Computed values

## AlB2-type chromium diboride
TM results
magnetic moment: 0.51 μB per atom

## Na6Al2AsP3 (space group Cm)
vdW-DF-C09 results
alloy formation enthalpy from the Ibam parent compounds Na₃AlAs₂ and Na₃AlP₂: 0.769 meV per atom

## Ti4SnGeAs2Te4 (space group I-42m)
BEEF-vdW results
density of electronic states g(E) within roughly 0.4 eV on either side of the Fermi level: 0.619 states/eV per atom

## α-lithium oxide, under uniaxial strain of +4.5% in the [001] direction, other dimensions fixed
BLYP results
remark: without LO-TO splitting
highest Γ-point phonon frequency: 510 1/cm
experiment: unstrained Li2O (antifluorite, Fm-3m): highest zone-centre phonon = 520 cm⁻¹ (powder, Raman spectroscopy)

## LaMn₂Si₂ (space group I4/mmm, No. 139)
DFT-PBEsol results
remark: without LO-TO splitting
highest Γ-point phonon frequency: 386 1/cm

## LaYCu2Ge2 (space group P-3m1)
DFT-HSE06 results
calculated electronic band gap: 0.00 eV

## Ca₂ZnO₃ (space group P3̄m1, No. 164)
r2SCAN+D4 results
remark: without LO-TO splitting
highest Γ-point phonon frequency: 538 1/cm

## MoNbNi (space group Ima2, No. 46)
DFT (LDA) results
density of electronic states g(E) within roughly 0.2 eV on either side of the Fermi level: 0.986 states/eV per atom